formula; symmetry; case; theory; remark; mean atomic volume [Å³ per atom]; expt.
RhNi3Cu4 intermetallic; No. 139; at a pressure of 10 GPa; PBEsol; -; 11; -
In2PAs; Pm; -; PBEsol; -; 27; -
Pd3Co2In2 intermetallic; No. 12; -; PET-OMat-S (machine-learned potential); -; 16; -
C13H6F3I2N; No. 19; -; r2SCAN+D3(BJ); -; 14; volume = 13.91 Å³/atom (120 K, diffraction)
InRuGa intermetallic; No. 63; -; r²SCAN; doubtful; 16; -
BaSbH; No. 1; (010) biaxial strain, ε = -1.5%; PBEsol; -; 27; -
SrZn3Ga intermetallic; No. 107; (110) biaxial strain, ε = -0.75%; PET-OMAD-S (machine-learned potential); -; 19; -
WGe4C5; No. 160; -; PBEsol; -; 12; -